At the DFT-PBE level, AuTe2Cl (Cmcm) (+0.5% uniaxial strain along [100]) (remark: doubtful) shows a near-Fermi-level density of states (DOS, window half-width ≈ 0.2 eV) of 0.105 states/eV per atom. At the DFT-PBE level, Ga2AlN2P (P3m1) (+0.75% biaxial strain in the (0001) plane) shows a lattice parameter along the a axis of 3.424 Å, a unit-cell edge length c of 16.83 Å, a ρ_calc of 4.380 g cm⁻³, an average nearest-neighbor distance of 2.026 Å, a distance from aluminum to the closest atom in its first coordination shell of 1.902 Å and a longest Al–neighbour distance in the first coordination sphere of 2.032 Å. In the lab, unstrained FeB (Pnma) shows an ordered moment of 1.1 μB (for Fe, 4 K, magnetisation). According to DFT (LDA), FeB (Pnma) (+2% biaxial strain in the (010) plane) has a near-Fermi-level density of states (DOS, window half-width ≈ 0.2 eV) of 0.782 states/eV per atom, a spin polarization near the Fermi level of -74.45 % and a largest on-site spin moment of 1.159 μB. At the TPSS level, Mg2Co3O5 (I-4m2) shows a magnetic moment of 0.79 μ_B/atom. According to DFT-PBE, GeSiN2O (P1) (P1 order with 52% unlike pairs) has a theoretical bandgap of 3.52 eV. According to rev-vdW-DF2, h-BN (P63/mmc) (+3% biaxial strain in the (0001) plane, other dimensions held) has an average nearest-neighbor distance of 1.494 Å, a distance from boron to the closest atom in its first coordination shell of 1.494 Å and a longest B–neighbour distance in the first coordination sphere of 1.494 Å. According to PBE+D3(BJ), LiBiSbCl (R3m) (at 1 GPa) has a V/N of 29.9 A^3/atom. According to MS2, IrNiSi2 (Pmn21) (+2.25% shear strain between [100] and [001]) has a near-Fermi-level density of states (DOS, window half-width ≈ 0.2 eV) of 0.161 states/eV per atom. At the AM05 level, BaPd2P2 (P4/mmm) shows a near-Fermi-level density of states (DOS, window half-width ≈ 0.2 eV) of 0.290 states/eV per atom. According to DFT-PBEsol, Ge3Si (P-6m2) (+1.5% uniaxial strain along [0001]) has a min. optical phonon freq. at Γ (imag. as negative) of 51.52 cm^-1. According to DFT-PBE, a nanosheet of InS (on the lattice of InSe) has an average nearest-neighbor distance of 2.589 Å, an out-of-plane distance between the outermost atoms of 5.004 Å and an average distance from the S site to its 3 nearest neighbors of 2.589 Å. According to DFT-PBEsol, NbWSe4 (P-6m2) (-3.6% biaxial strain in the (0001) plane) has a near-Fermi-level density of states (DOS, window half-width ≈ 0.2 eV) of 0.536 states/eV per atom. At the PBE+D3(BJ) level, AgH4GaO4 (P2/m) (at 2 GPa) shows a lattice parameter along the a axis of 4.405 Å, a b lattice parameter of 3.140 Å, a unit-cell edge length c of 6.309 Å, a ρ_calc of 4.679 g cm⁻³, an average nearest-neighbor distance of 1.220 Å and a distance from oxygen to the closest atom in its first coordination shell of 0.972 Å. According to PET-OMAD-S (machine-learned potential), Ga3PAs2 (Imm2) has a min. optical phonon freq. at Γ (imag. as negative) of 71.23 cm^-1. At the DFT-PBE level, a nanosheet of CaCdCl4 shows an electron affinity (EA) of 3.79 eV. At the DFT-PBEsol level, Li4Cu2AgAl (R-3m) shows a V/N of 13.5 A^3/atom. At the EAM (force field) level, TiCuAl2 (R3m) (remark: without LO-TO splitting) shows a highest Γ-point phonon frequency of 292 cm^-1. At the PBE+D3(BJ) level, WMoS4 (P-3m1) (-1% biaxial strain in the (0001) plane) shows a lattice parameter along the a axis of 3.119 Å, a unit-cell edge length c of 24.28 Å, a ρ_calc of 6.622 g cm⁻³, an average nearest-neighbor distance of 2.397 Å, a distance from sulfur to the closest atom in its first coordination shell of 2.393 Å and a longest S–neighbour distance in the first coordination sphere of 2.401 Å. At the GW (G0W0@PBE) level, Cs2SiSe3 (C2/m) (+5.4% shear strain between [001] and [010]) shows a theoretical direct gap E_g,dir of 3.937 eV. According to r2SCAN+D3(BJ), InBN2 (R3) (at 5 GPa) has a theoretical direct gap E_g,dir of 0.496 eV. At the DFT-PBEsol level, LaPd5 (P6/mmm) (on the lattice of LaCo5) shows a near-Fermi-level density of states (DOS, window half-width ≈ 0.2 eV) of 0.592 states/eV per atom. According to DFT-r2SCAN, YInN2 (P-4m2) has a theoretical bandgap of 0.93 eV. At the DFT (LDA) level, Hg2SeTe (P-4m2) (-3% uniaxial strain along [001]) (remark: without LO-TO splitting) shows a highest Γ-point phonon frequency of 162 cm^-1. According to DFT-PBE, SrSnNbTiO6 (F-43m) (at 7.5 GPa) has a lattice parameter along the a axis of 7.904 Å, a ρ_calc of 5.961 g cm⁻³, an average nearest-neighbor distance of 2.130 Å, a distance from niobium to the closest atom in its first coordination shell of 1.991 Å, a longest Nb–neighbour distance in the first coordination sphere of 1.991 Å and a ΔV/V_0 of -3.929 %.